First-principles data

A carbon-on-nitrogen substitution (next to 1 Nb and 5 Ta) in Ta₂NbN₃ [Cm, #8] (5.56% C doping) was studied in DFT-PBEsol, where its lattice constant a equals 7.654 Å, its lattice constant b equals 2.933 Å, its lattice constant c equals 5.830 Å, its mean dopant–neighbour distance over the 6 closest atoms equals 2.216 Å and its volume change per atom equals 0.242 %.
Within PBE+D3(BJ), a nitrogen-on-oxygen substitution (site 1 of 3) in InAlO₃ [R3m, #160] (8.33% N doping) is found to have a lattice constant a of 3.262 Å, a lattice constant c of 18.13 Å, a ⟨d_NN⟩ at the dopant site of 1.912 Å and a volume change per atom of 0.818 %.
Experiment gives Ag3Al (Mn type (cP20), P4332) a density of 8.7 g/cm³. Ag₃Al [I4/mmm, #139] was studied in DFT-PBEsol, where its lattice constant a equals 3.982 Å, its lattice constant c equals 8.169 Å, its density ρ equals 8.990 g/cm3, its mean NN distance equals 2.816 Å and its separation of the closest pair of atoms equals 2.816 Å.
B substituting for C in NbC [I4/mmm] (under +1.6% of biaxial strain in the (001) plane, 1 in 16) was studied in DFT-PBE, where its lattice constant a equals 3.221 Å, its lattice constant c equals 4.463 Å, its mean dopant–neighbour distance over the 6 closest atoms equals 2.282 Å and its volume change per atom equals 0.147 %.
CoNi₂Al₃ [P3̄m1, #164] was studied in DFT-PBEsol, where its lattice constant a equals 4.031 Å and its lattice constant c equals 4.942 Å.
SrIn₂S₄ [Cccm, #66] was studied in DFT-PBE, where its lattice constant a equals 6.606 Å, its lattice constant b equals 10.62 Å, its lattice constant c equals 10.73 Å, its density ρ equals 3.933 g/cm3, its mean NN distance equals 2.571 Å and its mean separation ⟨d⟩ between indium and its 4 closest neighbors equals 2.513 Å.
MoSeTe [Pmn21] was studied in r2SCAN+D3(BJ), where its lattice constant a equals 3.390 Å, its lattice constant b equals 6.135 Å and its lattice constant c equals 13.39 Å.
In experiments on TiSi (Pnma), a = 6.55, b = 3.64, c = 4.99 Å (published cell of synthetic TiSi, on the paper's own axes). B27 TiSi was studied in DFT-PBE, where its lattice constant a equals 6.535 Å, its lattice constant b equals 3.648 Å and its lattice constant c equals 5.007 Å.
Within DFT (LDA), an oxygen-on-nitrogen substitution in HfNbCN [R3m, #160] (25% O doping) is found to have a lattice constant a of 3.155 Å, a lattice constant c of 15.53 Å, a mean dopant–neighbour distance over the 6 closest atoms of 2.332 Å and a volume change per atom of 0.731 %.
A (100)-oriented film of Al₂O₃ (film thickness ~12 Å) was studied in DFT-PBE, where its lattice constant a equals 2.950 Å, its lattice constant b equals 5.689 Å, its mean NN distance equals 1.802 Å and its out-of-plane distance between the outermost atoms equals 9.673 Å.
GaVS₄ [Cmcm, #63] was studied in DFT-PBEsol, where its lattice constant a equals 6.828 Å, its lattice constant b equals 10.01 Å, its lattice constant c equals 7.094 Å, its density ρ equals 3.410 g/cm3, its mean NN distance equals 2.179 Å and its separation of the closest pair of atoms equals 2.073 Å.
As measured, Pb2Bi2Te5 (Pb2Bi2Se5 type, P-3m1) has a density of 8.1 g/cm³ (film, from lattice parameters, electron diffraction). Within DFT-PBEsol, Pb₂Bi₂Te₅ [Cm, #8] is found to have a lattice constant a of 14.05 Å, a lattice constant b of 6.325 Å, a lattice constant c of 9.927 Å, a density ρ of 7.787 g/cm3, a mean NN distance of 3.063 Å and a cell angle beta (conventional cell) of 134.7 deg.
Experiment gives TiN (Fm-3m) a = 4.24 Å (fcc, bulk). rock-salt TiN [Fm3̄m, #225] was studied in DFT (LDA), where its lattice constant a equals 4.176 Å.
InGa₂Se₃ [P3m1, #156] was studied in PBE+D3(BJ), where its lattice constant a equals 3.857 Å and its lattice constant c equals 24.16 Å.
A tin-on-antimony substitution in ordered InP₀.₅Sb₀.₅ [R3m, #160] (1 in every 7 substituted) was studied in DFT-r2SCAN, where its lattice constant a equals 4.378 Å, its lattice constant c equals 21.88 Å, its mean dopant–neighbour distance over the 4 closest atoms equals 2.749 Å and its volume change per atom equals -0.191 %.
Cs₂NO₈I [I4̄m2, #119] was studied in DFT-PBE, where its lattice constant a equals 5.913 Å, its density ρ equals 3.350 g/cm3, its mean NN distance equals 1.873 Å and its mean separation ⟨d⟩ between cesium and its 4 closest neighbors equals 3.282 Å.
Within DFT (LDA), NaNbSeS [P-6m2] is found to have a lattice constant a of 3.409 Å, a lattice constant c of 14.36 Å, a density ρ of 5.217 g/cm3, a mean NN distance of 2.585 Å and a separation of the closest pair of atoms of 2.484 Å.
Mg₂HfSiO₆ [R3, #146] was studied in DFT-PBEsol, where its lattice constant a equals 5.050 Å and its lattice constant c equals 13.49 Å.
Within DFT (LDA), a tellurium-on-antimony substitution (site 2 of 2) in ordered Ga₀.₇₅Al₀.₂₅As₀.₅Sb₀.₅ [P3m1, #156] (1 in every 8 substituted) is found to have a lattice constant a of 4.133 Å, a lattice constant c of 13.59 Å, a mean dopant–neighbour distance over the 4 closest atoms of 2.689 Å and a volume change per atom of 0.526 %.
CoCuSi₂ [Pmn2₁, #31] was studied in DFT-PBE, where its lattice constant a equals 3.417 Å, its lattice constant b equals 5.182 Å, its lattice constant c equals 5.675 Å, its density ρ equals 5.905 g/cm3, its mean NN distance equals 2.294 Å and its separation of the closest pair of atoms equals 2.281 Å.
Within DFT-PBE, Ni₃Fe [I4/mmm, #139] is found to have a lattice constant a of 3.541 Å and a lattice constant c of 7.080 Å.
Within DFT-PBE, a gold-on-ruthenium substitution (site 2 of 6) in Ru₂IrCo [P3m1, #156] (16.7% Au doping) is found to have a lattice constant a of 2.716 Å, a lattice constant c of 25.79 Å, a mean dopant–neighbour distance over the 12 closest atoms of 2.814 Å and a volume change per atom of 2.606 %.
Within DFT-PBEsol, a cobalt-on-nickel substitution in half-Heusler TiNiSi (25% Co doping) is found to have a lattice constant a of 5.518 Å, a mean dopant–neighbour distance over the 8 closest atoms of 2.369 Å and a volume change per atom of 0.137 %.
Within DFT-PBEsol, GaAlSb2 [P-4m2] is found to have a lattice constant a of 4.348 Å and a lattice constant c of 12.25 Å.
Within DFT-r2SCAN, Ta substituting for Hf in HfZr3N4 [Pm-3m] (1 in 4) is found to have a lattice constant a of 4.562 Å, a mean dopant–neighbour distance over the 6 closest atoms of 2.312 Å and a volume change per atom of -0.478 %.
MgGeAs₂ [I4̄2d, #122] was studied in DFT-r2SCAN, where its lattice constant a equals 5.956 Å, its lattice constant c equals 11.11 Å, its density ρ equals 4.158 g/cm3, its mean NN distance equals 2.482 Å and its mean separation ⟨d⟩ between germanium and its 4 closest neighbors equals 2.439 Å.
As measured, BaIr2P2 (I4/mmm) has a = 3.947, c = 12.559 Å (ThCr2Si2-type tetragonal, single crystal, single-crystal X-ray diffraction). BaIr₂P₂ [I4/mmm, #139] was studied in DFT-PBEsol, where its lattice constant a equals 3.940 Å, its lattice constant c equals 12.51 Å, its density ρ equals 9.978 g/cm3, its mean NN distance equals 2.552 Å and its separation of the closest pair of atoms equals 2.356 Å.
Within PBE+D3(BJ), P substituting for Se (site 1 of 4) in WMoS2Se2 [P3m1] (1 in 16) is found to have a lattice constant a of 3.215 Å, a lattice constant c of 24.66 Å, a mean dopant–neighbour distance over the 3 closest atoms of 2.421 Å and a volume change per atom of -0.752 %.
Within DFT-PBEsol, MnFe₃ [Cmmm, #65] is found to have a lattice constant a of 2.767 Å, a lattice constant b of 3.925 Å, a lattice constant c of 7.925 Å, a density ρ of 8.586 g/cm3, a mean NN distance of 2.401 Å and a separation of the closest pair of atoms of 2.401 Å.
Within DFT-PBEsol, an iodine-on-sulfur substitution in antifluorite Rb₂S [Fm3̄m, #225] (12.5% I doping) is found to have a lattice constant a of 7.818 Å, a mean dopant–neighbour distance over the 8 closest atoms of 3.660 Å and a volume change per atom of 6.093 %.
Within DFT-PBEsol, a zinc-on-gallium substitution in ordered In₀.₅Ga₀.₅ [Pm3̄m, #221] (1 in every 16 substituted) is found to have a lattice constant a of 3.525 Å, a mean dopant–neighbour distance over the 8 closest atoms of 2.990 Å and a volume change per atom of -0.442 %.
Experiment gives Te (hexagonal (trigonal symmetry), P3121) a density of 6.24 g/cm³ (298 K). Te [Pm-3m] was studied in DFT-PBEsol, where its lattice constant a equals 3.150 Å, its density ρ equals 6.778 g/cm3, its mean NN distance equals 3.150 Å and its mean separation ⟨d⟩ between tellurium and its 6 closest neighbors equals 3.150 Å.